First-principles data

Co5Ni3Cu2 in Amm2
functional: EAM (force field)
remark: without LO-TO splitting
highest Γ-point phonon frequency: 308 cm⁻¹

Mn4PtPdNi2 in No. 65, at 10 GPa
functional: vdW-DF-cx
magnetic moment per atom: 0.94 μB/atom

CBr4 in No. 121, at 3 GPa
functional: SCAN+rVV10
average volume per atom: 24.4 Å³ per atom
experiment: CBr4 (C2/c) at ambient pressure: volume 31.88 Å³/atom (diffraction)

Fe5Co4Ni in No. 83
functional: DFT-PBEsol
average volume per atom: 11.0 Å³ per atom

Co3RuNi4Si4 in No. 2
functional: r2SCAN+rVV10
remark: doubtful: the cells may be in different spin or electronic states, so their differences needn't come from the stated change
density of electronic states g(E) within roughly 0.4 eV on either side of the Fermi level: 0.764 states/eV per atom

UCoP2 in No. 129
functional: DFT-PBEsol
remark: doubtful
c-axis length: 9.081 Å

Ca5Au4In in No. 123
functional: DFT-PBEsol
density of electronic states g(E) within roughly 0.2 eV on either side of the Fermi level: 0.644 states/eV per atom

Hf6MnAsP in No. 174, spins ferromagnetic
functional: hybrid DFT (HSE06)
remark: doubtful: it includes the strain energy of another functional's geometry
ΔH_f: -0.57 eV/atom

Pd7In in No. 139, at 7.5 GPa
functional: LDA (VWN)
density of electronic states g(E) within roughly 0.2 eV on either side of the Fermi level: 1.252 states/eV per atom

Ti6CO2 in P-31m
functional: DFT (LDA)
ΔH_f: -1.66 eV/atom

MoSbF6 in No. 148
functional: WC
max. atomic spin moment m_s: 1.683 Bohr magnetons

Li2O in Pnma, -3% biaxial strain in the (100) plane
functional: HSE06+BSE
binding energy of the lowest Q = 0 exciton: 1.139 eV
lowest dipole-allowed exciton energy: 7.006 eV
BSE refractive index at 589 nm: 1.853
experiment: unstrained Li2O (Fm-3m): refractive index 1.644 (at 589 nm, handbook value)

Zn7CuO8 in No. 123
functional: DFT (r2SCAN)
elastic-constant Debye temperature T_D: 497.4 K

CoAu5 in C2/m
functional: PET-OMat-S (machine-learned potential)
remark: without LO-TO splitting
highest Γ-point phonon frequency: 180 cm⁻¹

Ta3FeCo7Sn in R3m, at 3 GPa
functional: DFT-PBEsol
volumetric change: -1.212 %

Ti5Ge in No. 65
functional: DFT-PBEsol
average volume per atom: 15.9 Å³ per atom

C8H10P2 in P21/c, at 1 GPa
functional: M06-SX
computed minimum direct energy gap: 4.679 eV

Rb2CdGeSe4 in No. 82, +3% shear strain between [100] and [001]
functional: hybrid DFT (HSE06)
mean nearest-neighbour distance: 2.682 Å
minimum first-shell coordination distance d_min of Cd: 2.658 Å
longest Cd–neighbour distance in the first coordination sphere: 2.670 Å

MnFe5Ga4 in No. 123
functional: PBEsol+SOC
magnetic moment per atom: 0.43 μB/atom

TaNb2Si2 in P4/mbm, +1.6% biaxial strain in the (110) plane
functional: TM
density of electronic states g(E) within roughly 0.2 eV on either side of the Fermi level: 0.613 states/eV per atom

tetragonal perovskite SrHfO3
functional: DFT (LDA)
average volume per atom: 13.1 Å³ per atom

Ni5TlAs in P4/mmm
functional: PET-OMat-S (machine-learned potential)
average volume per atom: 13.5 Å³ per atom

KSrHfNbO6 in No. 216
functional: hybrid DFT (HSE06)
computed minimum direct energy gap: 3.954 eV

scheelite-type ZrGeO4, +6.75% shear strain between [100] and [001]
functional: DFT (r2SCAN)
remark: doubtful
directional harmonic mean hole mass ⟨1/m_h*⟩⁻¹: 1.300 mₑ

C3H5N3O8 in No. 36
functional: DFT (LDA)
computed bandgap: 3.52 eV

Mg2NCl in P-6m2
functional: rev-vdW-DF2
density of electronic states g(E) within roughly 0.4 eV on either side of the Fermi level: 0.722 states/eV per atom

CsAuSe2 in No. 127, at 0.5 GPa
functional: MACE-MPA-0+D3(BJ) (machine-learned potential)
average volume per atom: 31.6 Å³ per atom

RuCu5Pd3 in Imm2
functional: TASK
density of electronic states g(E) within roughly 0.2 eV on either side of the Fermi level: 0.596 states/eV per atom
spin polarization near E_F: -53.93 %
max. atomic spin moment m_s: 2.036 Bohr magnetons

LaLuAl2O6 in No. 123
functional: rev-vdW-DF2
remark: doubtful: it includes the strain energy of another functional's geometry
ΔH_f: -3.46 eV/atom

RbNaAg2Te2 in No. 164
functional: B3PW91
computed bandgap: 1.63 eV

ordered Sn0.1Ge0.1Si0.8 in No. 44, +2% uniaxial strain along [001]
functional: PET-MAD-S 1.6 (machine-learned potential)
average volume per atom: 21.9 Å³ per atom

Au4CuBi4 in No. 121
functional: MACE-MPA-0 (machine-learned potential)
bulk modulus K: 68 GPa